Computed values

## Te-I
SevenNet-l3i5 (machine-learned potential) results
C44: 14.54 GPa
Voigt-Reuss-Hill Poisson ratio ν_VRH: 0.387
speed of sound (longitudinal, polycrystalline): 2.372 km/s
transverse wave speed cT in a polycrystalline solid: 1.017 km/s
θD from the mean sound velocity: 104.2 K
measured: C44 = 31.4 GPa (trigonal, single crystal), Poisson's ratio = 0.33 (hexagonal), longitudinal speed of sound = 2610 m/s, transverse speed of sound = 1.41 km/s (polycrystal, 98% dense, ultrasonic pulse-echo), Debye temperature = 153 K (low-temperature value)

## Mo9PtRuCu [P4mm]
MACE-MPA-0 (machine-learned potential) results
C44: 53.04 GPa
Voigt-Reuss-Hill Poisson ratio ν_VRH: 0.431
speed of sound (longitudinal, polycrystalline): 4.973 km/s
transverse wave speed cT in a polycrystalline solid: 1.729 km/s
θD from the mean sound velocity: 235.8 K

## Rh [Fm-3m]
LDA results
C44: 223.6 GPa
Voigt-Reuss-Hill Poisson ratio ν_VRH: 0.257
speed of sound (longitudinal, polycrystalline): 6.606 km/s
transverse wave speed cT in a polycrystalline solid: 3.776 km/s
θD from the mean sound velocity: 528.2 K
measured: C44 = 184.1 GPa (single crystal, 300 K), Poisson's ratio = 0.26 (polycrystal, 295 K), longitudinal speed of sound = 6 km/s (polycrystal), transverse speed of sound = 3.64 km/s, Debye temperature = 478 K (from the low-temperature heat capacity, on a sample of 99.98% purity)

## CdHgZnSe3 [P3m1]
MACE-MPA-0 (machine-learned potential) results
C44: 12.49 GPa
Voigt-Reuss-Hill Poisson ratio ν_VRH: 0.348
speed of sound (longitudinal, polycrystalline): 3.229 km/s
transverse wave speed cT in a polycrystalline solid: 1.558 km/s
θD from the mean sound velocity: 171.3 K

## MgSnN2 [R3m]
PBEsol results
C44: 43.90 GPa
Voigt-Reuss-Hill Poisson ratio ν_VRH: 0.303
speed of sound (longitudinal, polycrystalline): 6.237 km/s
transverse wave speed cT in a polycrystalline solid: 3.317 km/s
θD from the mean sound velocity: 457.1 K

## Mg2TiGeO6 [R3]
MACE-MPA-0 (machine-learned potential) results
C44: 79.16 GPa
Voigt-Reuss-Hill Poisson ratio ν_VRH: 0.276
speed of sound (longitudinal, polycrystalline): 7.893 km/s
transverse wave speed cT in a polycrystalline solid: 4.388 km/s
θD from the mean sound velocity: 669.2 K

## AuAgCd2 [Fm-3m], in the AuAgZn2 lattice
PBEsol results
C44: 127.8 GPa
Voigt-Reuss-Hill Poisson ratio ν_VRH: 0.426

## MgCd2Te3 [P3m1]
PET-OMat-S (machine-learned potential) results
C44: 10.80 GPa
Voigt-Reuss-Hill Poisson ratio ν_VRH: 0.343
speed of sound (longitudinal, polycrystalline): 3.251 km/s
transverse wave speed cT in a polycrystalline solid: 1.590 km/s
θD from the mean sound velocity: 161.4 K

## Pd
r²SCAN results
C44: 65.23 GPa
measured: C44 = 71.73 GPa (fcc, single crystal, 300 K, adiabatic)

## ZrTaCoSi2 [I-4m2]
PET-OMat-S (machine-learned potential) results
C44: 40.50 GPa

## Cu3Au3Sn2 [P-6m2]
MACE-MPA-0 (machine-learned potential) results
C44: 28.35 GPa

## La2AsO2 [I4/mmm]
SevenNet-l3i5 (machine-learned potential) results
C44: 19.37 GPa
Voigt-Reuss-Hill Poisson ratio ν_VRH: 0.281
speed of sound (longitudinal, polycrystalline): 3.871 km/s
transverse wave speed cT in a polycrystalline solid: 2.135 km/s
θD from the mean sound velocity: 256.5 K